First-principles data

ordered In₀.₅Al₀.₅Sb (P4̄m2, no. 115), +0.5% uniaxial strain parallel to [100] by PBEsol -> calculated band gap 0.5 eV
PbSrHfNbO₆ (F4̄3m, no. 216) by PBEsol -> calculated band gap 0.0 eV
KO₃Cl phase II by GW (G0W0@PBE) (remark: doubtful: the step to a band edge, which was taken from another method's bands, may not hold here) -> calculated band gap 8.6 eV; vs lab value: KO3Cl (P21/m): band gap = 8.0 eV (reflection and photoemission yield spectra)
SnGeSeS₃ (P1, no. 1), -0.5% uniaxial strain parallel to [001] by r²SCANh -> calculated band gap 2.8 eV
intermetallic TaCuRhCo (Pmmm, no. 47), at a pressure of 7.5 GPa by PBE -> calculated band gap 0.0 eV
Pb₃HgSnS₅ (lead mercury tin sulfide) (I4mm, no. 107) by PBEsol -> calculated band gap 0.0 eV
ordered Mg₀.₅Zn₀.₅O (R3̄m, no. 166), -0.75% uniaxial strain parallel to [0001] by r²SCAN -> calculated band gap 3.4 eV; vs lab value: Mg0.5Zn0.5O (alloy): band gap = 4.5 eV (film)
ideal beta-cristobalite GeO2 (Fd-3m) by PBE -> calculated band gap 2.6 eV; vs lab value: GeO2 (rutile, P42/mnm): band gap = 4.6 eV
Mg2SnSiO6 (R3), on the lattice of Mg2GeSiO6 by PBEsol0 -> calculated band gap 6.4 eV
LiZnPS₄ (I4̄, no. 82), at a pressure of 2 GPa by r²SCAN -> calculated band gap 3.0 eV; vs lab value: LiZnPS4 (I-4) at ambient pressure: band gap = 3.38 eV (powder, optical gap)
intermetallic Au₃Cd (Pm3̄m, no. 221) by PBE -> calculated band gap 0.0 eV
TaWSe4 (Pmmn), +2% uniaxial strain along [001], other dimensions held by LDA -> calculated band gap 0.0 eV
ZnGeO₂ (Cmc2₁, no. 36) by PBE -> calculated band gap 1.3 eV
Zr₂Ta₃C₅ (zirconium tantalum carbide) (C2/m, no. 12), (001)-plane biaxial strain: +2.25% by PBEsol -> calculated band gap 0.0 eV
KCoF3 (P4/mmm) by PBE -> calculated band gap 0.0 eV
ordered Mg₀.₂₅Cd₀.₇₅O (P3m1, no. 156) by HSE06@PBE -> calculated band gap 1.4 eV
NbTaS₂Se₂ (P3m1, no. 156), (0001)-plane biaxial strain: +3% by PBE -> calculated band gap 0.0 eV
intermetallic ZrGa₂ (Fddd, no. 70), keeping the ZrSn₂ lattice by PBE -> calculated band gap 0.0 eV
ordered Al₀.₅In₀.₅N (R3̄m, no. 166) by GW (G0W0@PBEsol) -> calculated band gap 3.2 eV; vs lab value: Al0.5In0.5N (alloy, wurtzite, P63mc): optical gap = 2.56 eV (film, sputtered on sapphire, degenerate n-type 10^20-10^21 cm-3, Burstein-Moss shifted)
GaAlPAs (P3m1, no. 156) by GW (G0W0@PBE) -> calculated band gap 1.7 eV
SrAl₂TiO₆ (strontium aluminum titanium oxide) (P4/mmm, no. 123), keeping the SrAl₂HfO₆ lattice by LDA -> calculated band gap 0.4 eV
Sb2Se3 (Pnma), -0.75% biaxial strain in the (100) plane by PBE+D3(BJ) (remark: doubtful) -> calculated band gap 0.7 eV; vs lab value: unstrained Sb2Se3 (orthorhombic, Pnma): band gap = 1.2 eV (0 K, approximate)
ordered Cd₀.₅Zn₀.₅S (P3m1, no. 156), ordered P3m1 structure with 38% unlike-atom pairs by HSE06@PBE -> calculated band gap 2.3 eV
SiO₂ (Pnma, no. 62), at a pressure of 8 GPa by HSE06@PBE -> calculated band gap 8.0 eV; vs lab value: SiO2 (quartz, P3121) at ambient pressure: band gap = 9.0 eV (approximate)
Si₆GeSn₅ (P3m1, no. 156), (0001)-plane biaxial strain: -1% by HSE06 (remark: doubtful: the step to a band edge, which was taken from another method's bands, may not hold here) -> calculated band gap 0.0 eV
HfMo₂TiO₈ (hafnium molybdenum titanium oxide) (P2/m, no. 10), +0.5% uniaxial strain parallel to [001] by HSE06 -> calculated band gap 0.0 eV
AlGaAs2 (Ima2) by PBE0@PBE -> calculated band gap 2.1 eV
ordered ZrS₁.₅Te₀.₅ (Pmn2₁, no. 31), (010)-plane biaxial strain: -3% by PBE -> calculated band gap 0.0 eV
cubic BaZrO₃ by HSE06@PBE -> calculated band gap 5.0 eV; vs lab value: band gap = 5.02 eV (powder, diffuse reflectance)
RuCo₃Si₈ (ruthenium cobalt silicide) (Cmmm, no. 65), (001)-plane biaxial strain: -2.25% by PBEsol -> calculated band gap 0.0 eV
Pb₂Zr₂Se₃Te₃ (Amm2, no. 38) by PBEsol -> calculated band gap 0.0 eV
BiVSe₄ (bismuth vanadium selenide) (P6̄m2, no. 187), (0001)-plane biaxial strain: +1.5% by AM05 -> calculated band gap 0.0 eV